Computed values

Formula & Space group & System & Functional & Remark & Result & observed \\
\hline
ordered Hf0.75Zr0.25O2 & P-42m & under biaxial strain of +1% in the (001) plane & DFT-PBEsol & without LO-TO splitting & top optical phonon 702 cm-1 & - \\
CaAl2Si2-type BaCd2As2 & - & - & vdW-DF & - & bulk modulus 40 GPa & - \\
thallium gold tin fluoride (TlAuSnF6) & P3m1 & - & MS2 & doubtful: it includes the strain energy of another functional's geometry & energy of formation -1.7 eV/atom & - \\
α-CsCl & - & under biaxial strain of -0.75% in the (001) plane & DFT-PBEsol & - & theoretical smallest direct gap 5.169 eV & unstrained CsCl (Pm-3m): band gap 8.3 eV \\
Bi2Te2Se & R-3m & under biaxial strain of -1.5% in the (0001) plane & GFN1-xTB (tight binding) & - & lowest optical phonon at the zone centre (negative if imaginary) 41.04 cm⁻¹ & - \\
ordered Sc0.5Ga0.5N & P3m1 & under biaxial strain of +3% in the (11-20) plane & PET-OMAD-S (machine-learned potential) & - & volume 13 Å³/atom & - \\
ordered Hf0.5Zr0.5O2 & I4_1/a & - & RPBE & doubtful: it includes the strain energy of another functional's geometry & energy of formation -3.3 eV/atom & - \\
Mg6SSe5 & R3 & - & DFT-PBEsol & - & elastic constant C13 36.48 GPa; elastic constant C33 68.79 GPa; elastic constant C44 14.28 GPa; Poisson's ratio (Hill average) 0.361; longitudinal speed of sound in a polycrystal 4.707 km/s; transverse speed of sound in a polycrystal 2.193 km/s & - \\
SnSi5C6 & R3 & under biaxial strain of +1.6% in the (0001) plane & MACE-MPA-0 (machine-learned potential) & - & energy relative to the unstrained cell 8.496 meV/atom; mean in-plane stress, positive in tension 7.150 GPa & - \\
L10 PdZn & P4/mmm & -1% uniaxial strain along [100] & PW91 & - & volume 14 Å³/atom & unstrained PdZn (P4/mmm): volume 14.06 Å³/atom (diffraction) \\
NbP & I41md & +1.6% biaxial strain in the (001) plane & DFT-PBEsol & - & strain normal to the (001) plane -1.390 % & - \\
ZnSiO3 & R32 & - & PBE+D3(BJ) & doubtful: it includes the strain energy of another functional's geometry & energy of formation -2.1 eV/atom & ZnSiO3 (phase not stated): formation enthalpy -1260 kJ/mol (298 K) \\
SnGeO4 & Cmmm & - & MACE-MPA-0 (machine-learned potential) & - & volume 11 Å³/atom & - \\
ordered Hf0.5Zr0.5N & C2/m & - & DFT-r2SCAN & - & density 10.49 g/cm³; mean distance to the nearest neighbour 2.244 Å; lattice constant a 5.581 Å; lattice constant b 9.647 Å; lattice constant c 5.568 Å; β of the conventional cell 109.4 ° & - \\
Y4O3S3 & P2/m & - & DFT-PBEsol & doubtful & hole mass (harmonic mean over directions) 0.426 m_e & - \\
CaBe2As2 & P-3m1 & -1% uniaxial strain along [0001] & DFT-r2SCAN & - & energy relative to the unstrained cell 0.823 meV/atom; uniaxial stress, positive in tension -1.445 GPa & - \\